boron arsenate [F-43m], same cell size and shape as BNbO4 / HISS+SOC / calculated smallest direct gap 4.704 eV
barium metastannate [C2/m] / G0W0+BSE / binding energy of the lowest direct exciton 0.544 eV / energy of the lowest bright exciton 3.587 eV / refractive index at 589 nm with excitons 1.984 [expt.: BaSnO3 (Pm-3m): refractive index = 2.07 (single crystal, at 800 nm, melt-grown, ellipsometry)]
beta-tungsten monoboride [Cmcm], uniaxially strained by -0.5% along [001] / DFT-PBEsol / density of states within about 0.2 eV of the Fermi level 0.398 states/eV per atom / mean Fermi velocity 6.720 10⁵ m/s / energy relative to the unstrained cell 0.315 meV/atom / uniaxial stress, positive in tension -2.124 GPa
RbTaSI4 [C2] / DFT (r2SCAN) / volume 40 Å³ per atom
cubic scandium(III) nitride, (110) in-plane biaxial strain of +3% / AM05 / density of states within about 0.2 eV of the Fermi level 0.025 states/eV per atom
CsTlZrF6 [P312] / B3PW91 / calculated smallest direct gap 7.036 eV
InGa2Sb3 [Cmc21] / DFT-PBEsol / volume 30 Å³ per atom
ordered LiCd0.5Zn0.5Sb [R3m] / PET-MAD-S 1.6 (machine-learned potential) / energy of formation -0.5 eV per atom
PtCu3 [Cmmm], same cell size and shape as PtPd3 / OFR2 / density of states within about 0.2 eV of the Fermi level 0.435 states/eV per atom / mean Fermi velocity 5.966 10⁵ m/s
In3Ga3SbAs5 [Pmm2] / HISS+SOC / volume 26 Å³ per atom
HfRuCoSi [F-43m] / MACE-MPA-0 (machine-learned potential) / longitudinal speed of sound in a polycrystal 5.268 km/s / transverse speed of sound in a polycrystal 2.416 km/s / elastic Debye temperature 336.9 K
silver aluminium diselenide [P3m1] / DFT (r2SCAN) / volume 21 Å³ per atom [expt.: AgAlSe2 (I-42d): volume = 23.83 Å³/atom (diffraction)]
half-Heusler TiPtGe [F-43m], +1% uniaxial strain along [111] / revPBE0 / calculated smallest direct gap 3.217 eV
HgPbS [P3m1] / hybrid DFT (HSE06) / calculated smallest direct gap 1.240 eV
Zn2Pb3S3Se2 [R-3m] / DFT (r2SCAN) / energy of formation -0.6 eV per atom
BaAg2Si2 [I4/mmm] / DFT (r2SCAN) (remark: without LO-TO splitting) / top optical phonon 359 cm⁻¹